Calculated properties

Within r²SCAN+rVV10, Cu2ZnGeTe2S2 (C2) is found to have a D$_{calc}$ of 5.43 g/cm^3, a decomposition energy (negative if stable) of 82 meV atom⁻¹ and a cohesive energy of 3.46 eV/atom.

InBiS (C2/m) was studied in HSE, where its calculated direct band gap equals 0.96 eV and its bandgap calculated with spin–orbit coupling (SOC) equals 0.40 eV.

Sn$_{16}$Zn$_{15}$AuSb$_{32}$ (P$\bar{4}$) (nonmagnetic calculation) was studied in HSEsol, where its D$_{calc}$ equals 5.86 g/cm^3.

Within the study of a defect (r²SCAN, against HSE06's band edges), an Al substitutional on Ti in Ti$_{5}$BaO$_{11}$ (P2$_{1}$/c) is found to have a defect formation energy E$_{f}$ (E$_{F}$ at midgap, most favorable chemical potentials) of 0.37 eV.

Within r²SCAN, the (010) surface of wolframite-type NiMoO4 (P2/c) is found to have a valence band maximum below the vacuum level of 6.4 eV.

Ba2Cu2S3 (C2/m) was studied in r²SCAN, where its modulus of rigidity equals 19 GPa and its E equals 49 GPa.

the (001) Ni$_{15}$VGe$_{4}$ surface (P4/mmm) (nonmagnetic calculation) was studied in r²SCAN, where its surface energy equals 2.2 J m-2.

Within r²SCAN+rVV10, ZnInAsSe (R3m) is found to have a D$_{calc}$ of 5.44 g/cm^3, a decomposition energy (negative if stable) of 49 meV atom⁻¹ and a cohesive energy of 3.06 eV/atom.

The (10-10) surface of Th5RuSb3 (P63/mcm) was studied in r²SCAN+rVV10, where its WF equals 3.8 eV.

Within r²SCAN+rVV10, (C$_{4}$H$_{4}$N$_{2}$)(C$_{2}$I$_{2}$) (P$\bar{1}$) is found to have a mean atomic volume of 15 A^3/atom. In the lab, it shows a volume of 15.73 Å³/atom (293 K, diffraction).

Ti$_{2}$Zr$_{3}$Pb$_{5}$O$_{15}$ (Cm) was studied in the study of doping limits (r²SCAN, against HSE06's band edges), where its p-type Fermi-level pinning energy above the valence-band maximum equals 0.96 eV.

the (102) Zn$_{3}$AgBa$_{2}$ surface (Fmmm) was studied in r²SCAN, where its surface energy equals 0.5 J m-2.